DFT results

Q: What does PBE give for CdGeO₇SiSn [P1] (+2% (001) biaxial strain)?
A: The calculated direct band gap is 2.064 eV.

Task: estimate the PBEsol result for TiWN₂ (titanium tungsten nitride) [P6̄m2].
Answer: mean Fermi velocity ⟨vF⟩ 2.473 10⁵ m/s

Task: estimate the PBE result for HfSn₃O₈ (hafnium tin oxide) [P2/m] (-1.2% (001) biaxial strain).
Answer: calculated direct band gap 1.212 eV

Q: What does PBE give for L10 MnPt?
A: The mean atomic volume is 15 Å³/atom.
Experimentally, it has a volume of 14.66 Å³/atom (diffraction).

Q: What does PBEsol give for PtIn₂ intermetallic [Fm3̄m] (+1% (001) biaxial strain)?
A: The mean atomic volume is 22 Å³/atom.
When unstrained PtIn2 (Fm-3m) is measured, the volume is 21.48 Å³/atom (diffraction).

Task: estimate the PBEsol result for Ge₃Si [P3m1].
Answer: mean atomic volume 22 Å³/atom

Task: estimate the SevenNet-0 (machine-learned potential) result for CoPdSi₂ (cobalt palladium silicide) [P2₁] (-1% (001) biaxial strain).
Answer: mean atomic volume 13 Å³/atom

Task: estimate the PET-MAD-S 1.6 (machine-learned potential) result for InGaAlSb₃ (indium gallium aluminum antimonide) [Imm2] (+0.5% strain applied along the [001] axis).
Answer: lowest optical-branch frequency at the BZ center (negative for an imaginary mode) 46.99 cm-1

Task: estimate the PET-OMat-S (machine-learned potential) result for CNbSiSn [Cm] (remark: without LO-TO splitting).
Answer: ω_max(Γ) 755 cm-1

Q: What does PBE give for Ge₂NbSi₂Ti [C2] (-0.5% strain applied along the [100] axis)?
A: The N(E) within ~0.2 eV of EF is 0.274 states/eV per atom.

Q: What does PBEsol give for Ag₂Sn intermetallic [R3̄m]?
A: The calculated electronic band gap is 0.0 eV.

Task: estimate the HSE06@PBE result for Ge5Si9 [Cm] (+1.2% shear strain between [001] and [010]).
Answer: calculated direct band gap 1.536 eV

Q: What does PBE+D3 give for zinc-blende SrO [F-43m]?
A: The formation enthalpy is -2.6 eV/atom.
When SrO (Fm-3m) is measured, the formation enthalpy is -592 kJ/mol (298 K).

Q: What does PBEsol give for Ge₇Pb₃Si₄ [Cm] (using the Sn₃Si₄Ge₇ cell parameters)?
A: The average nearest-neighbor distance is 2.437 Å and the ⟨d⟩ from the Pb site to its 4 NNs is 2.652 Å.

Task: estimate the PBE result for MgCdSn₂Se₄ (magnesium cadmium tin selenide) [Cmmm] (+0.8% strain applied along the [001] axis).
Answer: N(E) within ~0.2 eV of EF 0.150 states/eV per atom, strain energy 0.254 meV per atom and uniaxial normal stress (compression negative) 0.454 GPa

Q: What does SevenNet-l3i5 (machine-learned potential) give for CdZn₃O₄ (cadmium zinc oxide) [Cm] (remark: without LO-TO splitting)?
A: The ω_max(Γ) is 508 cm-1.

Q: What does PBE give for Ni₄AgZn₅ intermetallic [P4/mmm] (+1.5% strain applied along the [110] axis)?
A: The lattice parameter a is 2.765 Å, the lattice parameter c is 16.89 Å, the ρ_calc is 8.611 g/cm3, the average nearest-neighbor distance is 2.534 Å, the minimum first-shell coordination distance d_min of Ag is 2.765 Å and the longest Ag–neighbour distance in the first coordination sphere is 2.864 Å.

Task: estimate the PBE result for Ga₂AlN₃ (gallium aluminum nitride) [P3̄m1].
Answer: G_VRH 154.7 GPa, VRH-averaged elastic modulus E 377.2 GPa, elastic constant C11 487.1 GPa, elastic constant C12 116.1 GPa and elastic constant C13 68.71 GPa

Task: estimate the PBE result for DyFe₂Al intermetallic [P3̄m1].
Answer: mean atomic volume 16 Å³/atom

Task: estimate the PBE result for Ba₂PbHf₃O₉ (barium lead hafnium oxide) [P4/mmm] ((110) biaxial strain, ε∥ = +1.5%, ε⊥ = 0).
Answer: average nearest-neighbor distance 2.279 Å, minimum first-shell coordination distance d_min of Pb 2.960 Å and longest Pb–neighbour distance in the first coordination sphere 3.004 Å

Task: estimate the LDA result for MnS₃Sb [C2/m].
Answer: directional harmonic mean hole mass ⟨1/mh*⟩⁻¹ 0.599 m₀ and largest on-site spin moment 2.358 Bohr magnetons

Q: What does PBE give for a 2D sheet of NbMoS₄ (niobium molybdenum sulfide) (biaxially strained in plane by -2%)?
A: The calculated electronic band gap is 0.0 eV.

Q: What does PET-MAD-S 1.6 (machine-learned potential) give for ScTaInC (scandium tantalum indium carbide) [P6̄m2] (P6̄m2-ordered, unlike-pair fraction 0%)?
A: The total energy with respect to the P6̄m2 configuration with 33% unlike-atom pairs is 63.30 meV per atom.

Task: estimate the vdW-DF result for B₇InN₈ [Imm2].
Answer: directional harmonic mean hole mass ⟨1/mh*⟩⁻¹ 0.841 m₀

Task: estimate the PET-OMAD-S (machine-learned potential) result for Ge₃Pt₄Si₃ [P6̄m2] (+1% strain applied along the [112̄0] axis).
Answer: strain energy 0.453 meV per atom and uniaxial normal stress (compression negative) 0.822 GPa

Q: What does PBEsol give for Zn₂ZrTiO₆ (zinc zirconium titanium oxide) [C2/m] (+1% (001) biaxial strain) (remark: doubtful)?
A: The directional harmonic mean hole mass ⟨1/mh*⟩⁻¹ is 1.996 m₀.

Q: What does PBEsol give for Ge₂N₄Si [P2₁/m]?
A: The mean atomic volume is 12 Å³/atom.

Q: What does GFN1-xTB (tight binding) give for 3R-S₂W [R3m] (+2% strain applied along the [0001] axis) (remark: doubtful)?
A: The electron effective mass m* is 0.61 m₀.

Task: estimate the r2SCAN result for SSeTi [C2/m] (using the HfSSe cell parameters) (remark: doubtful: the gap is so narrow that the bands may be crossed or inverted).
Answer: calculated electronic band gap 0.1 eV

Q: What does r2SCAN give for Sc₂InN₃ (scandium indium nitride) [P3̄m1] (-1% strain applied along the [0001] axis)?
A: The εs is 40.

Q: What does r2SCAN give for KLiNb2O6 [R3m] (R3m order with 40% unlike pairs)?
A: The mean atomic volume is 16 Å³/atom.

Task: estimate the SevenNet-0 (machine-learned potential) result for hcp Ag [P63/mmc] (+1.5% biaxial strain in the (11-20) plane).
Answer: strain energy 2.273 meV per atom and average in-plane stress (tensile positive) 1.357 GPa